## AlIn₄N₄Sb [R3m]
PET-MAD-S 1.6 (machine-learned potential) results
remark: without LO-TO splitting
highest phonon wavenumber at q = 0 (without LO–TO splitting): 756 cm-1

## MoS₇TeW₃ [P3m1]
PBEsol+DMFT results
largest long-lived d-shell local moment in the paramagnetic state: 0.000 μ_B
maximum equal-time d-shell moment: 1.730 μ_B

## tellurium(IV) oxide [Ima2]
GGA-PBEsol results
calculated lowest direct bandgap: 2.622 eV
experimental value: TeO2 (alpha-TeO2 (paratellurite), P41212): smallest direct gap = 3.79 eV (powder, diffuse reflectance spectroscopy)

## Cl₂Rb [I4/mmm], biaxially strained by +3% in the (110) plane
r²SCAN results
calculated lowest direct bandgap: 2.922 eV

## C₆H₄N₂Se [P2₁/c], pressure: 6 GPa
r2SCAN+rVV10 results
V/N: 9.4 Å^3/atom
experimental value: C6H4N2Se (P21/c) at ambient pressure: volume = 12.63 Å³/atom (291 K, diffraction)

## Hf2O [P-3m1]
r2SCAN+rVV10 results
ΔE_f: -1.97 eV per atom

## FePd4Ni4 [I4/mmm], -3% biaxial strain in the (110) plane
EAM (force field) results
V/N: 12.7 Å^3/atom

## Hf3Te2 [I4/mmm]
TASK results
average DOS within approximately ±0.2 eV of the Fermi level: 0.328 states/eV per atom

## BeHg₂Te₄Zn [R3m]
PET-MAD-S 1.6 (machine-learned potential) results
remark: without LO-TO splitting
highest phonon wavenumber at q = 0 (without LO–TO splitting): 459 cm-1

## Fe₂NiPtSi₄ [Amm2]
GGA-PBEsol results
average DOS within approximately ±0.2 eV of the Fermi level: 0.508 states/eV per atom
spin polarization around the Fermi energy: -39.53 %
largest on-site spin moment: 1.182 μ_B

## BaCa2Sn [Cmcm], +0.8% biaxial strain in the (001) plane
GGA-PBEsol results
V/N: 38.4 Å^3/atom

## Nb7Pt [I4/mmm]
r²SCAN results
ρ: 10.01 g/cc
mean nearest-neighbor separation: 2.812 Å
cell length a: 4.619 Å
unit-cell parameter c: 13.14 Å
Nb-site bond distance averaged over the first neighbor shell: 2.986 Å

## Al₃Pt₅ [Pbam]
GGA-PBEsol results
V/N: 14.4 Å^3/atom

## CuFePt₆ [P4/mmm]
PET-OMat-S (machine-learned potential) results
remark: without LO-TO splitting
highest phonon wavenumber at q = 0 (without LO–TO splitting): 195 cm-1

## Pt4Cu3Al [I4/mmm]
PET-OMAD-S (machine-learned potential) results
bulk modulus K: 199 GPa

## FeSbSc [P6₃mc]
WC results
remark: doubtful: it includes the strain energy of another functional's geometry
ΔE_f: -0.50 eV per atom

## CoAu2Ni2 [I4mm]
GGA-PBEsol results
ρ: 14.45 g/cc
mean nearest-neighbor separation: 2.550 Å
cell length a: 2.714 Å
unit-cell parameter c: 17.79 Å
avg. NN distance at the Au site (12 neighbors): 2.690 Å

## Mg₂Pb₅S₅Se₂ [Cm]
HSE06 results
calculated bandgap energy: 1.10 eV

## SbO2IF8 [P21/c], at 4 GPa
DD-PBE0 results
calculated bandgap energy: 7.08 eV

## Sr2CdZnO2S2 [P3m1]
r2SCAN+rVV10 results
ρ: 4.639 g/cc
mean nearest-neighbor separation: 2.221 Å
cell length a: 3.954 Å
unit-cell parameter c: 11.87 Å
avg. NN distance at the Sr site (3 neighbors): 2.408 Å

## CoHf₂N₂ [I4/mmm]
r²SCAN results
remark: doubtful
magnetization M: 0.16 μB per atom

## PbSSe₃Zn₃ [Pmm2], under uniaxial strain of +1.5% in the [010] direction
MN12-SX results
calculated bandgap energy: 1.37 eV

## BaCa₃O₄ [Cmmm]
GGA-PBEsol results
V/N: 15.4 Å^3/atom

## C₃MoSiTi [P3m1]
SCAN results
average DOS within approximately ±0.4 eV of the Fermi level: 0.207 states/eV per atom